First-principles data

DFT-PBE predicts that a 2D sheet of MoS4Sn has a work function of 6.0 eV.

DFT-PBEsol gives CuMoN2 (P63/mmc) (remark: doubtful) a magnetic moment of 0.2 μ_B/atom.

DFT-PBEsol predicts that GaMn6Sn (No. 187) (ferromagnetic configuration) has a lattice constant a of 5.237 angstrom, a c of 4.169 angstrom, a D_calc of 8.688 g/cm3 and an average nearest-neighbor distance of 2.475 angstrom.

DFT-PBEsol predicts that hexagonal B2Ta has a mean density of states in a window of roughly ±0.2 eV centred on E_F of 0.340 states/eV per atom and a Fermi-surface average of v_F of 8.613 10⁵ m/s.

DFT-PBEsol gives a 2D sheet of ITl (biaxial in-plane strain ε = +4.5%) a conduction band minimum below the vacuum level of 2.8 eV.

DFT (LDA) gives ZrSnHf2Si2O12 (C2) (-2% uniaxial strain along [010]) a lattice constant a of 11.33 angstrom, a unit cell dimension b of 12.38 angstrom, a c of 5.972 angstrom, a D_calc of 3.786 g/cm3, an average nearest-neighbor distance of 1.752 angstrom and a shortest Sn–neighbor distance in the first coordination shell of 1.915 angstrom.

MEAM (force field) predicts that CoCu (No. 187) (remark: without LO-TO splitting) has a highest-frequency Γ mode without LO–TO splitting of 230 1/cm.

r2SCAN+D3(BJ) gives monoclinic Se (No. 14) a V/N of 30 Å³ per atom. Experimentally, it has a volume of 29.81 Å³/atom (299 K, diffraction).